Calculated properties

DFT (PBE) gives Sb4Ga3As7 (R3m) a formation energy of -0.04 eV per atom. DFT (PBEsol) gives tetragonal PbTiO3 (P4mm) a calculated band gap of 1.91 eV. PET-OMat-S (machine-learned potential) gives 4H-zinc sulfide (P63mc) (-1.5% biaxial strain in the (0001) plane) a volume of 19.8 Å³ per atom. When unstrained ZnS (4-layer polytype, P63mc) is measured, the volume is 19.81 Å³/atom (diffraction). SCAN gives MoRe6Co (P-6m2) (+3% biaxial strain in the (11-20) plane) (remark: doubtful: the average over energy may be far from the value at the Fermi level itself, and can even change the other way) a density of states within about 0.2 eV of the Fermi level of 0.854 states/eV per atom. DFT (PBE) predicts that ScMg2Se3F (P-6m2) (-1.5% biaxial strain in the (0001) plane) has a volume of 18.3 Å³ per atom. DFT (PBE) gives FePtNi2 (R-3m) a lattice constant a of 2.642 Å, a lattice constant c of 25.04 Å, a density of 12.12 g/cm³ and a mean distance to the nearest neighbour of 2.520 Å. rSCAN predicts that TaSiC2 (P3m1) has a density of states within about 0.2 eV of the Fermi level of 0.187 states/eV per atom. rev-vdW-DF2 predicts that TiMoSTe3 (P3m1) (-1.5% uniaxial strain along [0001]) has a volume of 24.2 Å³ per atom. PBE+U gives Gd2InGe2 (P4/mbm) a formation energy of -0.69 eV per atom. PBE+D3(BJ) predicts that ScSbSeTe2 (P21/m) (-1.5% biaxial strain in the (001) plane) has a mean electron effective mass of 0.65 electron masses. r2SCAN meta-GGA predicts that Ba2ZrPbO6 (P4/mmm) (+2% uniaxial strain along [001]) has a calculated smallest direct gap of 1.050 eV. DFT (PBEsol) predicts that MnPt2Co9 (P-3m1) has a net magnetic moment of 1.45 μB per atom. HSEsol predicts that Ga4Te2SeS (P3m1) has a calculated smallest direct gap of 1.025 eV. RPBE predicts that Lu2HfSiO7 (Cm) has a calculated smallest direct gap of 4.681 eV. DFT (PBE) gives wurtzite indium phosphide (P63mc) a shear modulus (Hill average) of 31.35 GPa, a Young's modulus (Hill average) of 80.13 GPa, an elastic constant C11 of 105.6 GPa, an elastic constant C12 of 42.70 GPa and an elastic constant C13 of 31.00 GPa. In experiments on InP (F-43m), the shear modulus is 34.3 GPa (isotropic average of measured elastic constants) and the Young's modulus is 89 GPa. TPSS predicts that LiMnO2 (R3m) (remark: not the ground state) has a density of states within about 0.2 eV of the Fermi level of 0.613 states/eV per atom, a mean Fermi velocity of 1.453 10⁵ m/s, a spin polarisation near the Fermi level of 97.96 % and a largest spin moment on one atom of 3.712 μB. Measurements on LiMnO2 (Pmmn) find an ordered moment of 3.69 μB (for Mn, 11 K, neutron powder diffraction). PET-OMAD-S (machine-learned potential) predicts that Sn3Si5 (P3m1) (remark: without LO-TO splitting) has a highest zone-center phonon frequency of 436 cm⁻¹. DFT (PBE) predicts that LuYCo4 (F-43m) (spins alternating (001) planes) has a density of states within about 0.2 eV of the Fermi level of 1.323 states/eV per atom, a largest spin moment on one atom of 0.000 μB and an energy relative to the ferromagnetic start of 40.89 meV per Co atom. DFT (PBE) predicts that TaNi3Cu3Ga (Pmmm) (-2.4% uniaxial strain along [100], other dimensions held) has a density of states within about 0.2 eV of the Fermi level of 1.020 states/eV per atom, an energy relative to the unstrained cell of 5.205 meV/atom and a uniaxial stress, positive in tension of -5.504 GPa. DFT (PBE) gives Ti2Zn (I4/mmm) (on the lattice of Hf2Zn) an elastic Debye temperature of 337.9 K. DFT (PBE) predicts that Pd2Au3In2Si3 (P2/m) (remark: doubtful: it includes the strain energy of another functional's geometry) has a formation energy of -0.12 eV per atom. B3LYP predicts that tetragonal BaTiO3 (P4mm) has a calculated band gap of 3.52 eV. Experiment gives it a band gap of 3.2 eV. DFT (PBEsol) predicts that HfSiC2 (P3m1) has a formation energy of -0.09 eV per atom. GFN1-xTB (tight binding) gives inverse spinel magnesium gallate (Imma) (-2.4% uniaxial strain along [010], other dimensions held) an energy relative to the unstrained cell of 3.888 meV/atom and a uniaxial stress, positive in tension of -5.048 GPa.